First-principles data

[DFT-PBEsol] CuHg2GaSe4 in I-4 (remark: without LO-TO splitting): highest optical phonon frequency at Γ = 238 1/cm
[MACE-MPA-0 (machine-learned potential)] Mg3HgO4 in Pmm2 (remark: without LO-TO splitting): highest optical phonon frequency at Γ = 553 1/cm
[DFT-PBEsol] Hf3Au6Zn2Ga in Immm (remark: without LO-TO splitting): highest optical phonon frequency at Γ = 154 1/cm
[DFT-r2SCAN] Mg2Cd4ZnTe7 in R3m (remark: without LO-TO splitting): highest optical phonon frequency at Γ = 278 1/cm
[PET-MAD-S 1.6+D3(BJ) (machine-learned potential)] Cs2SnCl5I in I4mm (remark: without LO-TO splitting): highest optical phonon frequency at Γ = 293 1/cm
[optB88-vdW] calcium acetylide-III (remark: without LO-TO splitting): highest optical phonon frequency at Γ = 1850 1/cm [observed: CaC2 (I4/mmm): highest zone-centre phonon = 1858 cm⁻¹ (Raman)]
[DFT-PBEsol] Hf2CSn MAX phase in P63/mmc (remark: without LO-TO splitting): highest optical phonon frequency at Γ = 598 1/cm
[DFT-r2SCAN] MgHgO2 in R-3m (remark: without LO-TO splitting): highest optical phonon frequency at Γ = 679 1/cm
[DFT-HSE06] Ti3C2N in P-3m1 (remark: without LO-TO splitting): highest optical phonon frequency at Γ = 729 1/cm
[DFT-PBEsol] rhombohedral antimony, biaxially strained by +0.5% in the (11-20) plane (remark: without LO-TO splitting): highest optical phonon frequency at Γ = 141 1/cm [observed: unstrained Sb (R-3m): highest zone-centre phonon = 155.8 cm⁻¹ (single crystal, 7 K, femtosecond pump-probe reflectivity)]
[DFT-PBEsol] AgAuSn8 in C222, +2% biaxial strain in the (100) plane, other dimensions held (remark: without LO-TO splitting): highest optical phonon frequency at Γ = 134 1/cm
[DFT-HSE06] Mg2PbGePAs3 in P1 (remark: without LO-TO splitting): highest optical phonon frequency at Γ = 361 1/cm
[DFT-PBEsol] La2Ag2SiGa in P3m1 (remark: without LO-TO splitting): highest optical phonon frequency at Γ = 262 1/cm
[DFT (LDA)] SrMg2H6 in P-31m (remark: without LO-TO splitting): highest optical phonon frequency at Γ = 1347 1/cm
[DFT-PBEsol] In4Sb3Bi in P-43m, biaxially strained by +4.5% in the (001) plane (remark: without LO-TO splitting): highest optical phonon frequency at Γ = 158 1/cm
[DFT-r2SCAN] CsRbAuF6 in Cm (remark: without LO-TO splitting): highest optical phonon frequency at Γ = 574 1/cm